formula; space group; system; method; remark; result; experimental value
Fe3GaIn2 intermetallic; P4/mmm; -; DFT (r2SCAN); doubtful: it relaxed to a cell whose proportions differ from the given one's by over 8%; "density of states N(E) averaged over approximately EF ± 0.2 eV 0.596 states/eV per atom; spin polarisation of the electronic states near the Fermi level -62.16 %; highest spin moment of any atom 2.629 μ_B; orbital magnetic moment of the most magnetic element 0.069 μ_B"; -
chalcopyrite AgGaS2; I-42d; -0.8% biaxial strain in the (110) plane; hybrid DFT (HSE06); -; average volume per atom 21.5 Å³/atom; unstrained AgGaS2 (I-42d): volume 21.30 Å³/atom (diffraction)
CoPdB2; Pmc21; -; DFT (PBEsol); -; average volume per atom 8.9 Å³/atom; -
MgTaRh2 intermetallic; P4/mmm; -; WC; -; "density of states N(E) averaged over approximately EF ± 0.2 eV 0.804 states/eV per atom; average vF 3.484 10⁵ m/s"; -